[r²SCAN] Ta2WRu [Fm-3m]: bulk modulus = 268 GPa
[HSE06] potassium trifluoromethoxide (KCOF₃) [P3̄m1]: theoretical least direct gap = 8.18 eV
[a photodiode's simulation (drift-diffusion, with HSE06's gap and AMSET on r2SCAN's bands)] stibnite-type BiSbSe₃: photodiode bandwidth = 5.08 GHz, bandwidth-efficiency product = 5.08 GHz, saturation current density = 2806.2 A/cm², quantum efficiency at 470 nm = 100 %
[r²SCAN] Ti3MoC4 [P63/mmc]: net moment = 0.00 μB per atom
[HSE06+D3] mercury indium sulfide (HgIn₂S₄) [R3̄m]: energy of formation = -0.50 eV per atom
[optB88-vdW] CdI2-type iridium ditelluride: density = 9.80 g/cm³, energy above competing phases = 21 meV/atom, states at Fermi level = 0.64 per eV per atom [lab value: density = 10.3 g/cm³ (X-ray density)]
[r²SCAN] Cd₂Ni₂SnSbO₈ [P2/m]: bulk modulus = 146 GPa
[phonons alone in PBEsol, with the spins held in order, at 300 K] Ni-Pt compound Ni₃Pt₇ [C2/m]: phonon-limited mean free path of electrons at 300 K = 8.6 nm, phonon-limited resistivity at 300 K = 12.60 μΩ cm
[r2SCAN+rVV10] SbO2 [R32]: volume = 13.9 Å³ per atom [lab value: SbO2 (Pna21): volume = 12.81 Å³/atom (diffraction)]
[r2SCAN with the gap of HSE06, with independent particles] YSbS₃ [Pnma]: highest principal refractive index at 1310 nm = 3.15
[r²SCAN] Li8NiPd3Si4 [P-43m]: shear modulus = 50 GPa, Young's modulus = 126 GPa
[r²SCAN] Li-In-Sn compound LiInSn₂ [P4/mmm], (311) facet (remark: perhaps lowered by a distortion): surface energy = 0.34 J/m²
[r²SCAN] FeCoGe4 [Cmmm]: largest atomic moment = 0.82 μB, magnetisation = 0.12 T, size of the spin polarisation at Fermi level = 98 %, lead of parallel spins over the best other order = 11 meV per magnetic atom
[r²SCAN] vanadium ruthenium silicide (V₂RuSi) [Pma2]: density = 7.53 g/cm³, energy above competing phases = 21 meV/atom, cohesive energy = 5.69 eV/atom, states at Fermi level = 0.59 per eV per atom
[Boltzmann equation in r2SCAN] trirutile-type Al₂TeO₆, temperature: 300, grain: 20: mean lattice thermal conductivity at 300 K by the Boltzmann equation in r2SCAN = 32.72 W/(m K), lattice thermal conductivity in its worst direction at 300 K by the Boltzmann equation in r2SCAN = 31.03 W/(m K), ratio of the best direction's lattice thermal conductivity to the worst's at 300 K by the Boltzmann equation in r2SCAN = 1.16, mean width of the phonons, as a share of their frequency, at 300 K by the Boltzmann equation in r2SCAN = 0.61 %, share of the lattice thermal conductivity that is tunnelling between modes at 300 K by the Boltzmann equation in r2SCAN = 1.23 %, mean lattice thermal conductivity in r2SCAN at 300 K in grains of 20 nm = 9 W/(m K)
[r²SCAN] manganese aluminum carbide (MnAl₆C₅) [P2/c]: net moment = 0.00 μB per atom
[r²SCAN] Ca3Mg6Sn2Si3 [P63/m]: net moment = 0.00 μB per atom
[r²SCAN] Mg4NiGe [Cmce]: density = 3.34 g/cm³, energy above competing phases = 25 meV/atom, cohesive energy = 2.77 eV/atom, states at Fermi level = 0.22 per eV per atom
[Boltzmann equation in r2SCAN+rVV10] ZrSn2Se4 [Pbam], temperature: 300: mean lattice thermal conductivity at 300 K by the Boltzmann equation in r2SCAN = 1.19 W/(m K), mean width of the phonons, as a share of their frequency, at 300 K by the Boltzmann equation in r2SCAN = 2.93 %, share of the lattice thermal conductivity that is tunnelling between modes at 300 K by the Boltzmann equation in r2SCAN = 8.78 %
[r2SCAN with the gap of HSE06, with independent particles] Al₈Ti₈Ta₅Nb₃O₄₈ [Cm]: film's extinction coefficient k at 193 nm = 1.17, film's refractive index n at 193 nm = 2.26
[r²SCAN] gallium aluminum arsenide (GaAl₂As₃) [Imm2]: volume = 22.9 Å³ per atom
[HSE06] PtS2 [Fd-3m]: theoretical band gap = 2.15 eV [lab value: PtS2 (P-3m1): band gap = 0.95 eV (layer-type structure)]
[r²SCAN] Fe-Ni compound Fe₂Ni [Cmcm]: net moment = 2.19 μB per atom
[HSE06] T′-lanthanum cuprate [I4/mmm], temperature: 300 (remark: without scattering by spins, k-mesh untested): lattice thermal conductivity in its best direction at 300 K by the Boltzmann equation in HSE06 = 8.53 W/(m K), mean lattice thermal conductivity with one isotope of each element at 300 K by the Boltzmann equation in HSE06 = 7.23 W/(m K), lattice thermal conductivity along a at 300 K by the Boltzmann equation in HSE06 = 8.53 W/(m K), lattice thermal conductivity along b at 300 K by the Boltzmann equation in HSE06 = 8.53 W/(m K), lattice thermal conductivity along c at 300 K by the Boltzmann equation in HSE06 = 4.54 W/(m K)